Computed values

Zn6MoWN8 in Pm, +1.5% (010) biaxial strain, out-of-plane dimension fixed
functional: DFT-r2SCAN
mean electron mass: 1.54 electron masses

In2GaAlN4 in Pm, +2% uniaxial strain along [010], other dimensions held
functional: DFT-r2SCAN
mean electron mass: 0.13 electron masses

SrSc2B2O7 in R32
functional: DFT-PBEsol
mean electron mass: 0.62 electron masses

MgCdSnGeO6 in R3, under biaxial strain of -1.5% in the (0001) plane
functional: GLLB-SC
mean electron mass: 0.29 electron masses

Zr3GeO8 in Pmmm
functional: DFT-r2SCAN
mean electron mass: 0.39 electron masses

Ga6Al2P7As in P3m1, under biaxial strain of +1.5% in the (0001) plane
functional: WC
mean electron mass: 0.18 electron masses

In3AlO6 in Cm
functional: DFT-PBEsol
mean electron mass: 0.19 electron masses

Zn3SSe2 in P3m1, +1% axial strain along [1-100] at fixed cross-section
functional: DFT (LDA)
mean electron mass: 0.11 electron masses

WZ InP, under biaxial strain of -3% in the (11-20) plane
functional: PBE+rVV10L
mean electron mass: 0.06 electron masses
measured: InP (P63mc): electron mass 0.093 m_e (nanostructure, in the basal plane, magneto-photoluminescence up to 29 T)

Zr2GeSiO8 in P-4m2
functional: DFT (LDA)
mean electron mass: 0.68 electron masses

CaPbZr2O6 in Pmm2
functional: DFT-PBEsol
remark: doubtful
mean electron mass: 0.90 electron masses

Hf3Si3N8 in R3
functional: DFT-PBEsol
mean electron mass: 0.99 electron masses